We ran HSE06 on ordered LiGaSe1.5Te0.5 (C2) (-2% (010) biaxial strain) and found that its theoretical band gap is 3.0 eV.
When Ti2CuPd5 (I4/mmm) (-3.6% biaxial strain in the (001) plane, other dimensions held) is calculated with CHGNet 0.3.0 (machine-learned potential) (remark: without LO-TO splitting), the highest zone-center phonon frequency is 257 cm-1.
In the lab, unstrained SnCdO3 (ilmenite, R-3) shows a band gap of 3.07 eV. We ran HSE06 on ilmenite SnCdO3 (R-3) (-2.4% (10-10) biaxial strain) and found that its theoretical band gap is 2.8 eV.
We ran r2SCAN on fluorite-type Al2Pt (Fm-3m) (uniaxial strain ε = -2.4% along [111]) and found that its lowest optical phonon at the zone centre (negative if imaginary) is 238.2 cm⁻¹.
We ran r2SCAN on AlInCaGe2 (P3m1) and found that its formation energy is -0.4 eV/atom.
We ran PBEsol on Al2CuAsTe2 (I-4m2) and found that its formation energy is -0.3 eV/atom.
In the lab, AlRh (Pm-3m) shows a = 2.981 Å (B2) and a density of 8.1 g/cm³ (X-ray). When CsCl-type AlRh is calculated with r2SCAN, the lattice constant a is 2.978 Å, the density is 8.168 g/cm³, the mean distance to the nearest neighbour is 2.579 Å, the shortest distance from Rh to its first shell of neighbours is 2.579 Å and the longest distance from Rh to its first shell of neighbours is 2.579 Å.
We ran r2SCAN+rVV10 on HgInF5 (Cmcm) and found that its theoretical band gap is 2.4 eV.
When CaAsN (P21/m) is calculated with PET-OMAD-S (machine-learned potential) (remark: without LO-TO splitting), the highest zone-center phonon frequency is 746 cm-1.
We ran PET-MAD-S 1.6 (machine-learned potential) on Sn2GePb5 (Pm) (remark: without LO-TO splitting) and found that its highest zone-center phonon frequency is 179 cm-1.
When FeGe (cubic B20, P213) is measured, the saturation moment per atom is 0.5 μB. We ran r2SCAN+SOC on hexagonal FeGe (P6/mmm) and found that its net magnetic moment is 1.1 μB/atom.
We ran HSE06 on Al2Cu2PtAg3 (Fmmm) and found that its bulk modulus is 130 GPa.
When ordered Ge0.3Si0.7 (Imm2) is calculated with PBEsol, the hole mass (harmonic mean over directions) is 0.184 m_e, the shear modulus (Hill average) is 58.50 GPa, the Young's modulus (Hill average) is 143.1 GPa, the Poisson's ratio (Hill average) is 0.223 and the Vickers hardness (empirical estimate) is 8.833 GPa.
We ran PBEsol on Ga2Zn2O5 (R3m) and found that its theoretical smallest direct gap is 1.147 eV.
We ran PBEsol on γ-TiAl (P4/mmm) (-3% uniaxial strain along [001]) and found that its lowest optical phonon at the zone centre (negative if imaginary) is 285.4 cm⁻¹.
We ran PET-OMat-S (machine-learned potential) on Rh2ScCa (P4/mmm) and found that its elastic constant C44 is 36.27 GPa, its Poisson's ratio (Hill average) is 0.314, its longitudinal speed of sound in a polycrystal is 4.593 km/s, its transverse speed of sound in a polycrystal is 2.390 km/s and its elastic Debye temperature is 301.5 K.
We ran AM05 on TaBi2NaO6 (R3) (-3% (10-10) biaxial strain) and found that its volume is 14 Å³/atom.
When HfRuIr6 (P4/mmm) is calculated with MACE-MPA-0 (machine-learned potential) (remark: without LO-TO splitting), the highest zone-center phonon frequency is 166 cm-1.
When CsCl-type IrTi is calculated with LDA (remark: doubtful: it includes the strain energy of another functional's geometry), the energy relative to the Cmmm structure is 109.5 meV/atom.
When Pt2RhMo3 (P4/mmm) (cell parameters taken from Ta3RhPt2) is calculated with r2SCAN, the theoretical band gap is 0.0 eV.
We ran BEEF-vdW on AlGa2CuLa (I-4m2) and found that its theoretical band gap is 0.0 eV.
We ran PBEsol+DMFT on AgCoEr (Imma) and found that its largest lasting moment of a d shell in the paramagnet is 0.516 μB, its largest instantaneous moment of a d shell is 1.524 μB and its mass enhancement of the quasiparticles is 1.687.
When ordered ZrS1.5Se0.5 (Pm) is calculated with TPSS (remark: doubtful: it includes the strain energy of another functional's geometry), the formation energy is -1.5 eV/atom.
When ZrMg2O4 (Imma) is calculated with PET-OMAD-S (machine-learned potential), the shear modulus (Hill average) is 67.06 GPa, the Young's modulus (Hill average) is 173.2 GPa, the Poisson's ratio (Hill average) is 0.291, the longitudinal speed of sound in a polycrystal is 7.460 km/s, the transverse speed of sound in a polycrystal is 4.047 km/s and the elastic Debye temperature is 590.3 K.